Computed values

zinc-blende GaAs (F-43m), -3% biaxial strain in the (111) plane / DFT (PBE) / hole mass (harmonic mean over directions): 0.059 m_e / energy relative to the unstrained cell: 21.36 meV/atom / mean in-plane stress, positive in tension: -4.958 GPa; vs experiment: unstrained GaAs (zincblende, F-43m): hole mass = 0.45 m_e
HfN$_4$NbZr$_2$ (#187) / DFT (PBEsol) / phonon-limited resistivity at 300 K: 35 μΩ cm
CaCu2Sb2 (P-3m1) / rev-vdW-DF2 / density of states within about 0.2 eV of the Fermi level: 0.361 states/eV per atom
delafossite copper(I) gallium oxide, at 20 gigapascals / PET-OMAD-S (machine-learned potential) / elastic constant C44: 7.83 GPa / Poisson's ratio (Hill average): 0.412
rock-salt potassium fluoride, at 3 gigapascals / PBE0 / calculated band gap: 9.6 eV; vs experiment: KF (rock salt, Fm-3m) at ambient pressure: band gap = 10.8 eV (mostly low-temperature values)
NbTa$_3$ (#123) / r2SCAN meta-GGA / elastic constant C13: 158.6 GPa / elastic constant C33: 265.5 GPa / elastic constant C44: 60.22 GPa / Drude plasma energy (mean over directions): 8.664 eV / Drude plasma energy (in the basal plane): 8.605 eV / Drude plasma energy (along c): 8.781 eV
elpasolite CABB, at 3 gigapascals / r2SCAN meta-GGA / lattice constant a: 10.99 Å / density: 5.307 g/cm³ / mean distance to the nearest neighbour: 2.949 Å / shortest distance from Br to its first shell of neighbours: 2.703 Å / longest distance from Br to its first shell of neighbours: 2.795 Å / change in volume: -8.877 %; vs experiment: Cs2AgBiBr6 (cubic double perovskite, Fm-3m) at ambient pressure: a = 11.27 Å (single crystal, single-crystal X-ray diffraction)
Si$_5$Sn$_3$ (#215) / DFT (PBE) / hole mass (harmonic mean over directions): 0.130 m_e / shear modulus (Hill average): 41.49 GPa / Young's modulus (Hill average): 102.0 GPa / highest zone-centre vibration of the computed cell: 412.4 cm⁻¹ / energy of mixing from Sn and Si in the Fd-3m structure: 141.8 meV/atom / Poisson's ratio (Hill average): 0.229
hexagonal close-packed zirconium, uniaxial strain ε = -1.2% along [11$\bar{2}$0] / DFT (PBE) (remark: doubtful) / mean Fermi velocity: 2.983 10⁵ m/s
ScMg (Pm-3m), on the lattice of ScAg / PET-MAD-S 1.6 (machine-learned potential) / bulk modulus: 80 GPa
calcium silicofluoride (#225) / PET-MAD-S 1.6 (machine-learned potential) / shear modulus (Hill average): 28.22 GPa / Young's modulus (Hill average): 74.58 GPa / elastic constant C11: 181.3 GPa / elastic constant C12: 13.79 GPa / elastic constant C44: 10.74 GPa / Poisson's ratio (Hill average): 0.322
beta-MoB2 (R-3m), +0.5% biaxial strain in the (0001) plane / DFT (PBEsol) / resistivity times mean free path, ρλ (along c): 6.793 10⁻¹⁶ Ω m² / energy relative to the unstrained cell: 0.918 meV/atom / mean in-plane stress, positive in tension: 3.150 GPa